First-principles data

Task: estimate the HSE06@PBE result for trigonal HfSi3O8 in P3m1, no. 156.
Answer: theoretical smallest direct gap 6.173 eV

Q: What does PBE0@PBE give for SnWO5 in Pmn21?
A: The theoretical smallest direct gap is 3.662 eV.

Q: What does HSEsol give for zinc-blende SiGe in F-43m?
A: The theoretical smallest direct gap is 2.212 eV.

Q: What does HSE06+D3(BJ) give for monoclinic Ga2AlNAs2 in Pm, no. 6?
A: The theoretical smallest direct gap is 0.226 eV.

Task: estimate the RPBE result for rhombohedral InTe (indium(II) telluride) in R3m, no. 160.
Answer: theoretical smallest direct gap 0.293 eV
Experiment gives InTe (I4/mcm) a band gap of 0.22 eV (polycrystal, optical absorption).

Q: What does PBE0 give for orthorhombic Hf3SnO8 in Amm2, no. 38 (at the lattice parameters of Hf3TiO8)?
A: The theoretical smallest direct gap is 5.697 eV.

Task: estimate the mBJ result for cubic ordered Cd0.75Zn0.25Se in P-43m, no. 215.
Answer: theoretical smallest direct gap 2.119 eV

Task: estimate the HSEsol result for rhombohedral ordered In0.5Ga0.5P in R3m, no. 160 (at the lattice parameters of InGaAs2).
Answer: theoretical smallest direct gap 0.846 eV
When unstrained In0.5Ga0.5P (CuPt-ordered, R3m) is measured, the band gap is 1.85 eV (298 K, ordered alloy, smallest gap observed).

Task: estimate the HSEsol result for rhombohedral ordered ZnSn0.5Ge0.5O3 in R3, no. 146.
Answer: theoretical smallest direct gap 2.824 eV

Q: What does HSE06@PBE give for KNbO3 in P4mm (+2.25% biaxial strain in the (001) plane)?
A: The theoretical smallest direct gap is 4.043 eV.

Q: What does HSE06@PBE give for trigonal ordered Rb0.5Li0.5Te0.25Se0.75 in P3m1, no. 156 (external pressure of 0.5 GPa)?
A: The theoretical smallest direct gap is 1.431 eV.

Task: estimate the HSE06 result for trigonal ordered Ge0.25Si0.75 in P3m1, no. 156 (external pressure of 8 GPa).
Answer: theoretical smallest direct gap 1.649 eV

Task: estimate the LDA result for trigonal GaAl5P6 in P3m1, no. 156 (at the lattice parameters of GaAl5As6).
Answer: theoretical smallest direct gap 1.579 eV

Task: estimate the GW (G₀W₀@PBE) result for PbCl2 in P-3m1.
Answer: theoretical smallest direct gap 4.596 eV
In experiments on PbCl2 (Pnma), the band gap is 4.86 eV (probably a direct gap, at an unstated temperature, from optical spectra, on microcrystals embedded in NaCl).

Q: What does mBJ give for rhombohedral CaTiO3 (calcium titanium trioxide) in R-3, no. 148?
A: The theoretical smallest direct gap is 4.585 eV.
In experiments on CaTiO3 (orthorhombic perovskite, Pnma), the smallest direct gap is 3.5 eV (Gamma-Gamma, approximate).

Q: What does GW (G₀W₀@PBE) give for HfSnS2Se2 in P3m1 (-2.25% uniaxial strain along [11-20], other dimensions held)?
A: The theoretical smallest direct gap is 2.002 eV.

Q: What does r²SCAN give for rhombohedral ordered AgTa0.5Nb0.5O3 in R3, no. 146 (ε_biax = +2% in the (0001) plane)?
A: The theoretical smallest direct gap is 2.268 eV.

Q: What does GW (G₀W₀@PBE) give for orthorhombic ordered Sn0.5Ge0.5O2 in Cmmm, no. 65 ((001)-plane biaxial strain: +1%, cell clamped out of plane)?
A: The theoretical smallest direct gap is 2.352 eV.

Task: estimate the PBEsol result for monoclinic ordered Sc0.5In0.5N in C2/m, no. 12 (ε_biax = +1% in the (001) plane).
Answer: theoretical smallest direct gap 1.259 eV

Q: What does HSE06@PBE give for monoclinic ordered GaP0.4As0.4Sb0.2 in Cm, no. 8?
A: The theoretical smallest direct gap is 1.299 eV.

Q: What does PBEsol give for In3AlB2N6 in Cm (on the lattice of Ga3AlB2N6)?
A: The theoretical smallest direct gap is 0.958 eV.

Task: estimate the TPSS result for orthorhombic ordered Sn0.25Ge0.25Si0.5O2 in Imm2, no. 44 (external pressure of 5 GPa).
Answer: theoretical smallest direct gap 2.902 eV

Task: estimate the HSEsol result for a free-standing 2D crystal of SbTaC2.
Answer: theoretical smallest direct gap 2.666 eV

Task: estimate the LDA result for RbTlF4 in P4/mbm.
Answer: theoretical smallest direct gap 2.710 eV